First-principles data

Compound & Space group & Case & Theory & Remark & Result & lab value \\
\hline
W$_{2}$Ir$_{3}$RhAl$_{2}$ & I4mm, no. 107 & - & DFT-LDA & - & V/N 14 A^3/atom & - \\
TaMo2BC & Pmc21 & - & GGA-PBEsol & - & K$_{0}$ 301 GPa & - \\
CeCu2Si2 & I4/mmm, no. 139 & (100) face, 4.0 Å thin film & DFT-LDA & - & density of states within about 0.2 eV of the Fermi energy 3.484 states/eV per atom & - \\
Y$_{5}$GeTe$_{4}$ (001) surface & I4/m, no. 87 & 12.0 Å thick layer & DFT-LDA & - & density of states within about 0.2 eV of the Fermi energy 0.535 states/eV per atom & - \\
dihafnium sulfide & P$\bar{3}$m1, no. 164 & - & PET-OMat-S (machine-learned potential) & - & formation energy from the elements -1.0 eV per atom & - \\
B20 nickel monosilicide & - & Pd atom occupying a Si lattice site, substituted fraction x = 1/16 & HSE & - & substitutional energy -2.0 eV & - \\
Sc$_{3}$ZrO & Cm, no. 8 & neutral O vacancy (next to 6 Sc), vs. pure elements, 30 atoms/cell & vdW-DF & doubtful: it includes the strain energy of another functional's geometry & energy of formation 6.3 eV & - \\
Mg$_{2}$FeCu$_{7}$In$_{2}$ & Cmm2, no. 35 & closely spaced impurity pair & r2SCAN+rVV10 & - & density of states within about 0.4 eV of the Fermi energy 0.446 states/eV per atom; spin polarisation of the electronic states near the Fermi level -13.79 %; total magnetization of the cell 5.835 μB; max. atomic spin moment m$_{s}$ 2.977 μB & - \\
MnSnSb$_{2}$O$_{8}$ (010) surface & Cmmm, no. 65 & 6.8 Å thick layer & DFT-LDA & not the ground state & density of states within about 0.2 eV of the Fermi energy 0.180 states/eV per atom; spin polarisation of the electronic states near the Fermi level 83.78 %; max. atomic spin moment m$_{s}$ 4.575 μB & - \\
Tl$_{4}$ZrTe$_{4}$ & P$\bar{1}$, no. 2 & - & SCAN0 & - & calculated E$_{g}$ 1.7 eV & - \\
KMgCuS$_{2}$ & P2/c, no. 13 & neutral Cu on the Mg site, vs. pure elements, 40 atoms/cell & MACE-MPA-0+D3(BJ) (machine-learned potential) & - & energy of formation 2.1 eV & - \\
ScHfCo4 & F-43m & neutral Co vacancy, 24-atom cell, from the pure elements & MACE-MPA-0 (machine-learned potential) & - & energy of formation 2.1 eV & - \\
KAgRuF6 & P312 & neutral F interstitial, 27-atom cell & r²SCAN & - & maximum host-atom displacement Δr$_{max}$ 1.064 Å & - \\
Ga5SbAs2Se3 & Pmm2 & - & r²SCAN & - & effective mass of electrons 0.10 m₀ & - \\
silica & P2$_{1}$/c, no. 14 & - & Tersoff (force field) & - & V/N 15 A^3/atom & SiO2 (P3221): volume = 12.54 Å³/atom (diffraction) \\
PtZn$_{7}$Ag & Fmm2, no. 42 & - & PET-OMat-S (machine-learned potential) & - & K$_{0}$ 91 GPa & - \\